Computed values

| Compound | Space group | Case | Method | Remark | Result | measured |
|---|---|---|---|---|---|---|
| LiMnN2 | I-42d, tetragonal | j: 1.2, double counting: fixed, bands: r2scan, kelvin: 600 | r2SCAN+DMFT at 600 K with J = 1.2 eV and a fixed double counting | - | resistivity's change with a tenth of the assumed scattering rate 7 %; paramagnet's electronic thermal conductivity at 600 K by DMFT 5.2 W/(m K) | - |
| manganese antimonate | P321, trigonal | - | r2SCAN+U | the magnetic order is undecided | net moment 0.2 μB per atom | saturation moment per atom = 0.5444 μB (trigonal chiral layered, powder, in a saturating field, 2.4 K, pulsed-field magnetisation) |
| TaW | Fd-3m | - | r2SCAN meta-GGA | - | density 18.10 g/cm³; energy above competing phases 39 meV/atom; cohesive energy 8.01 eV/atom; states at Fermi level 0.73 per eV per atom | - |
| beryllium telluride | F-43m, cubic | - | r2SCAN+rVV10 | - | calculated least direct gap 4.01 eV | smallest direct gap = 4.2 eV |